Computed values

Q: What does r²SCAN give for the (100) face of ordered CdS0.8Se0.2 (space group Imm2, #44) (film thickness 6.2 Å)?
A: The mean nearest-neighbour (NN) spacing is 2.503 Å, the slab thickness between the outermost nuclei is 4.682 Å and the closest atom–atom distance is 2.466 Å.

Task: estimate the PBE+D3(BJ) result for Li4Mg8GaAg3 (space group Pm-3m).
Answer: N(E) within ~0.4 eV of E_F 0.321 states/eV per atom

Q: What does PBE give for the (11-20) face of ordered Cs0.5Na0.5F (space group R-3m, #166) (film thickness 5.7 Å)?
A: The surface formation energy is 0.19 J m⁻².

Task: estimate the LDA result for As2 S2 Sc2 Zr1 (space group Pmmm, #47).
Answer: N(E) within ~0.4 eV of E_F 0.364 states/eV per atom

Q: What does PBE+D3(BJ) give for a sheet of Bi4Sb2Te9 (space group C2/m) (2 layers)?
A: The E_vac − E_VBM is 4.86 eV.

Q: What does PBEsol give for a film with its surfaces parallel to the (0001) planes of Ni (around 12 Å in thickness)?
A: The net magnetic moment μ is 0.63 μB per atom.

Task: estimate the PBEsol result for the (110) surface of AuGaAl (space group P4mm) (8.6 Å film) (remark: doubtful).
Answer: WF 4.70 eV

Q: What does LDA give for the (010) surface of Ni2GeSi (space group P21/m) (10.1 Å film)?
A: The N(E) within ~0.2 eV of E_F is 0.400 states/eV per atom.

Task: estimate the MACE-MPA-0 (machine-learned potential) result for a neutral Ga-on-Al antisite in Ga5AlAs6 (space group R3) (48-atom cell, from the pure elements).
Answer: formation energy E_f 0.28 eV

Q: What does r²SCAN give for the (11-20) face of Be1 S1 Te1 Zn1 (space group R3m, #160) (film thickness 7.8 Å)?
A: The E_vac − E_VBM is 5.58 eV.

Task: estimate the PET-OMat-S (machine-learned potential) result for Au1 Ga1 S2 (space group R3m, #160) (remark: doubtful: it includes the strain energy of another functional's geometry).
Answer: E_f -0.26 eV/atom

Task: estimate the r²SCAN result for the (001) face of aurostibite (AuSb2) (film thickness 13.6 Å).
Answer: computed bandgap energy 0.00 eV
Experimentally, bulk AuSb2 (Pa-3) has a band gap of 0 eV (a metal, no gap).

Q: What does PET-OMat-S (machine-learned potential) give for the (001) face of Al1 Ga1 In1 N3 (space group P2_1, #4) (film thickness 14.6 Å)?
A: The surface formation energy is 1.82 J m⁻².

Task: estimate the PET-OMat-S+D3(BJ) (machine-learned potential) result for a 2D form of ordered GaTe0.5Se0.5 (space group R3m, #160) (layer count 1).
Answer: cleavage energy E_cl 0.31 J m⁻²

Task: estimate the PBE+D3(BJ) result for bromine on the selenium site in ordered GaSe0.5S0.5 (space group P-6m2, #187) (1 out of 8).
Answer: substitutional energy 0.81 eV

Task: estimate the r²SCAN result for a neutral molybdenum-on-gallium antisite in Mo2GaC MAX phase (space group P6_3/mmc, #194) (supercell of 32 atoms).
Answer: N(E) within ~0.4 eV of E_F 0.597 states/eV per atom

Task: estimate the r²SCAN result for Ag2 Mg1 (space group Cmcm, #63) (remark: doubtful: it includes the strain energy of another functional's geometry).
Answer: E_f -0.15 eV/atom

Task: estimate the revPBE result for As1 La2 O8 Ta1 (space group Cm, #8).
Answer: volume per atom 13.5 A^3/atom

Task: estimate the PBEsol result for the (100) face of Mn1 P1 (space group Pnma, #62) (film thickness 7.7 Å).
Answer: N(E) within ~0.2 eV of E_F 0.845 states/eV per atom, spin polarisation of the electronic states near the Fermi level -7.59 % and highest spin magnetic moment among all atomic sites 2.106 Bohr magnetons

Q: What does PET-MAD-S 1.6 (machine-learned potential) give for Nb1 Se1 Te1 (space group P-3m1, #164) (remark: doubtful: it includes the strain energy of another functional's geometry)?
A: The E_f is -0.74 eV/atom.

Task: estimate the PBEsol result for the (110) face of Ba1 Mg2 Tl1 (space group Fm-3m, #225) (film thickness 10.8 Å).
Answer: computed bandgap energy 0.00 eV

Task: estimate the PBEsol result for the (001) face of Cu5 Ni1 (space group P2/m, #10) (film thickness 18.7 Å).
Answer: N(E) within ~0.2 eV of E_F 0.490 states/eV per atom

Task: estimate the AM05 result for Co7 Ge6 Hf4 (space group Im-3m, #229).
Answer: N(E) within ~0.4 eV of E_F 0.451 states/eV per atom

Task: estimate the r²SCAN result for Al1 In1 O3 (space group P6_3/mmc, #194).
Answer: computed bandgap energy 3.01 eV

Task: estimate the PBE result for ScAlTaNbO8 (space group P2) (remark: doubtful: it includes the strain energy of another functional's geometry).
Answer: ΔE_mix vs. P2 Sc2TaNbO8 and P2 Al2TaNbO8 19.97 meV per atom

Task: estimate the PBE result for the (11-20) face of Cd1 Mg2 S4 Zn1 (space group P3m1, #156) (film thickness 10.1 Å).
Answer: surface formation energy 0.42 J m⁻²

Task: estimate the SCAN result for a film with its surfaces parallel to the (110) planes of Ge1 Si1 W1 (around 9 Å in thickness).
Answer: N(E) within ~0.2 eV of E_F 0.560 states/eV per atom

Q: What does PET-MAD-S 1.6 (machine-learned potential) give for In6P5As (space group Cm)?
A: The volume per atom is 26.2 A^3/atom.

Task: estimate the PBE+D3(BJ) result for Br4 La1 Nd1 (space group C2/m, #12).
Answer: mean interlayer d-spacing 6.225 Å

Task: estimate the LDA result for diamond cubic Si.
Answer: volume per atom 19.6 A^3/atom
Experimentally, Si (Fd-3m) has a volume of 20.02 Å³/atom (diffraction).

Q: What does PW91 give for the (110) face of N2 Sc1 Y1 (space group P4/mmm, #123) (film thickness 21.3 Å) (remark: doubtful: it includes the strain energy of another functional's geometry)?
A: The surface formation energy is 0.90 J m⁻².

Q: What does PBEsol give for monoclinic CoGe?
A: The unit cell dimension a is 11.54 Å, the b is 3.720 Å, the c is 4.872 Å, the density is 8.472 g/cm³, the mean nearest-neighbour (NN) spacing is 2.370 Å and the lattice angle β of the conventional cell is 99.67 deg.
In experiments on CoGe (C2/m), a = 11.65, b = 3.807, c = 4.945 Å (on the paper's own axes) and the density is 8.24 g/cm³ (Ni3Sn4 type, pycnometric).